As1 Br1 Te2 Zn4 in I-4 by HSE06 → calculated energy gap 2.2 eV
KCu3S2 in P-3m1 by r2SCAN+rVV10 → calculated energy gap 1.3 eV; vs observed: KCu3S2 (C2/m): band gap = 1.46 eV (powder, UV-vis absorption)
Cl6 Cs1 Hf1 K1 in P6_3mc by HSE06 → calculated energy gap 5.5 eV
K4HgP2 in R-3m by HSE06 → calculated energy gap 1.7 eV
sulvanite copper niobium selenide in P-43m by HSE06 → calculated energy gap 2.2 eV; vs observed: band gap = 2.14 eV (powder, optical absorption)
Ca1 Cl4 Ge1 Y2 in P-3m1 by r2SCAN → calculated energy gap 0.4 eV
RbTlTe2O6 in R3m by r2SCAN+rVV10 → calculated energy gap 0.0 eV
cubic CsHgCl3 in Pm-3m by HSE06 → calculated energy gap 0.5 eV
Ge1 Pd1 S1 in P2_13 by HSE06 → calculated energy gap 0.6 eV
BaI2·H2O in Pnma by HSE06 → calculated energy gap 4.7 eV
Cl1 I1 Sr1 in Pnma by DD-r2SCANH with spin-orbit coupling → calculated energy gap 5.8 eV
indium monosulfide in Pnnm by r2SCAN → calculated energy gap 1.8 eV; vs observed: band gap = 1.9 eV (single crystal, 300 K, optical measurements)
Rb2Li2ZrTe4 in C2/m by HSE06 → calculated energy gap 1.0 eV
BaHf4S8 in R-3m by r2SCAN → calculated energy gap 0.0 eV
Ag1 Li3 S2 in Ibam by HSE06 → calculated energy gap 3.1 eV
As4 Br1 Na1 O6 in P-31m by HSE06 → calculated energy gap 4.2 eV
N1 O2 Pa2 in P-3m1 by r2SCAN → calculated energy gap 0.0 eV
double perovskite Ba2YSbO6 in Fm-3m, start: r²SCAN by GW (G₀W₀@r2SCAN) → calculated energy gap 6.3 eV
GeSiCl4 in Amm2 by HSE06 → calculated energy gap 2.8 eV
Ba3 Ca1 Mo1 O7 in P2_1/m by HSE06 → calculated energy gap 3.1 eV
Cs1 Sb1 Zn1 in P2_1/c by HSE06 → calculated energy gap 1.3 eV
Ag1 Cl5 Li4 in I4/mmm by DD-RSH-CAM with spin-orbit coupling → calculated energy gap 5.5 eV
lithium calcium germanate in I-42m by HSE06 → calculated energy gap 6.1 eV
potassium tetracyanopalladate(II) in P-1 by HSE06 → calculated energy gap 5.5 eV